[r²SCAN] Nb3Fe3Si2 (space group R-3m): average volume per atom = 14.0 Å³ per atom
[r²SCAN] Mn3As4 (space group C2/m): average volume per atom = 18.1 Å³ per atom
[r2SCAN+rVV10] trigonal HgZn2Si8P2 (space group P-3m1, No. 164): average volume per atom = 21.1 Å³ per atom
[r²SCAN] monoclinic Ca2Th3Hf5N10 (space group C2/m, No. 12), spin-unpolarized: average volume per atom = 13.7 Å³ per atom
[r²SCAN] h-TiAl2: average volume per atom = 15.7 Å³ per atom [experiment: volume = 16.09 Å³/atom (diffraction)]
[r²SCAN] tetragonal Li2PtAl2 (space group I4/mmm, No. 139): average volume per atom = 15.3 Å³ per atom
[r²SCAN] tetragonal ErGa6 (space group P4/nbm, No. 125): average volume per atom = 18.6 Å³ per atom
[r²SCAN] trigonal B6AsP5 (space group P31m, No. 157): average volume per atom = 12.0 Å³ per atom